DFT results

* TaSi₂ (#180): PBEsol on r2SCAN geometries ΔE_f -0.58 eV atom⁻¹; vs experiment: formation enthalpy -119.2 kJ/mol, or -0.4118 eV/atom (298 K)
* VCl5 (P-1): r2SCAN+rVV10//rev-vdW-DF2 (remark: not checked against measurements; has imaginary modes) ΔE_f -1.28 eV atom⁻¹
* Sc7P3 (P63mc): RPBE//rev-vdW-DF2 (remark: not checked against measurements) ΔE_f (from solid Sc and black phosphorus) -0.95 eV atom⁻¹
* Ni₂Zn₁₁ (#217): optB88-vdW//rev-vdW-DF2 (remark: not checked against measurements) ΔE_f -0.14 eV atom⁻¹
* C54 TiSi2 (Fddd): optB88-vdW//rev-vdW-DF2 in VASP ΔE_f -0.44 eV atom⁻¹; vs experiment: formation enthalpy -0.62 eV/atom (298 K)
* VP2 (C2/m): optB88-vdW//rev-vdW-DF2 (remark: not checked against measurements) ΔE_f (from solid V and black phosphorus) -0.60 eV atom⁻¹
* tetragonal rutile VO₂: rev-vdW-DF2 (remark: not checked against measurements; has imaginary modes; open d shells are described poorly without a U) ΔE_f -2.52 eV atom⁻¹; vs experiment: formation enthalpy -713 kJ/mol (tetragonal)
* CuAl₂ (#140): RPBE on r2SCAN geometries ΔE_f -0.15 eV atom⁻¹; vs experiment: formation enthalpy -9.75 kcal/mol (298 K)
* ZnP₂ (#92): RPBE//rev-vdW-DF2 (remark: not checked against measurements) ΔE_f (from solid Zn and black phosphorus) -0.30 eV atom⁻¹
* Ti₂N (#136): DFT-r2SCAN ΔE_f -1.47 eV atom⁻¹; vs experiment: formation enthalpy -397.4 kJ/mol, or -1.373 eV/atom (handbook value quoted as experimental)
* VF5 (Pnma): RPBE//rev-vdW-DF2 (remark: not checked against measurements; has imaginary modes) ΔE_f -2.63 eV atom⁻¹; vs experiment: formation enthalpy -1481 kJ/mol, or -2.558 eV/atom (orthorhombic)
* o-Ni₄B₃: r2SCAN+rVV10//rev-vdW-DF2 (remark: not checked against measurements) ΔE_f -0.29 eV atom⁻¹; vs experiment: formation enthalpy -179.1 kJ/mol, or -0.2652 eV/atom (orthorhombic, 298 K)
* B1 HfN: optB88-vdW//rev-vdW-DF2 (remark: not checked against measurements) ΔE_f -1.87 eV atom⁻¹; vs experiment: formation enthalpy -88.2 kcal/mol (B1, 298 K)
* ZrCl3 (P63/mcm): optB88-vdW//rev-vdW-DF2 (remark: not checked against measurements; has imaginary modes; open d shells are described poorly without a U) ΔE_f -2.01 eV atom⁻¹; vs experiment: ZrCl3 (phase not stated): formation enthalpy -178.6 kcal/mol (298 K)
* V₅P₃ (#193): r2SCAN+rVV10//rev-vdW-DF2 (remark: not checked against measurements) ΔE_f (from solid V and black phosphorus) -0.88 eV atom⁻¹
* Pd15P2 (R-3): r2SCAN+rVV10//rev-vdW-DF2 (remark: not checked against measurements; counts from a falsely ferromagnetic state of an element) ΔE_f (from solid Pd and black phosphorus) -0.27 eV atom⁻¹